Calculated properties

* CuInSiO4 (space group Imma, #74): HSE06 hybrid DFT calculated band gap 1.59 eV
* Li3MoO3F3 (space group R3), -2% biaxial strain in the (0001) plane: r2SCAN meta-GGA calculated band gap 4.45 eV
* MgZnCdHgSe4 (space group I-4, #82): LAK calculated band gap 1.51 eV
* EuFeCoP2 (space group I-4m2, #119): rMS-RPBEl calculated band gap 0.00 eV
* SrCu2SiS3Se (space group P1, #1): DFT-LDA calculated band gap 1.54 eV
* FeSi-type RuSi (space group P2_13, #198): HISS calculated band gap 0.99 eV [expt.: band gap 0.31 eV (activated resistivity)]
* ordered Mg0.5Zn0.5O (space group C2/m, #12), -3% uniaxial strain along [010]: HSE06 hybrid DFT calculated band gap 4.02 eV [expt.: Mg0.5Zn0.5O (alloy, P63mc): band gap 4.5 eV (film)]
* MgCd3S3Se (space group P3m1), -2.4% biaxial strain in the (0001) plane: HSE06 hybrid DFT calculated band gap 1.92 eV
* GaAl5P3As3 (space group Pmm2, #25), on the lattice of GaAl5P3Sb3: HSE06 hybrid DFT calculated band gap 1.95 eV
* MgHfIrZn (space group F-43m, #216), on the lattice of MgTiIrZn: r2SCAN meta-GGA calculated band gap 0.00 eV
* OsPSb (space group Pmn2_1, #31), on the lattice of OsAsSb: B1WC calculated band gap 1.07 eV
* PtAg5 (space group Cmmm): mBEEF calculated band gap 0.00 eV
* Zr3SiC (space group Pm-3m, #221): r2SCAN meta-GGA calculated band gap 0.00 eV
* AlInGa2As3Sb (space group Amm2, #38), +1.5% biaxial strain in the (001) plane: r2SCAN meta-GGA (remark: doubtful: the gap is so narrow that the bands may be crossed or inverted) calculated band gap 0.03 eV
* double perovskite Sr2AlTaO6 (space group Fm-3m, #225): HSE06 hybrid DFT calculated band gap 5.27 eV
* La4Se3O4 (space group Amm2, #38), -0.8% biaxial strain in the (010) plane: HISS calculated band gap 2.27 eV [expt.: unstrained La4Se3O4 (Amm2): optical gap 1.9 eV (roughly, at an unstated temperature, by diffuse reflectance)]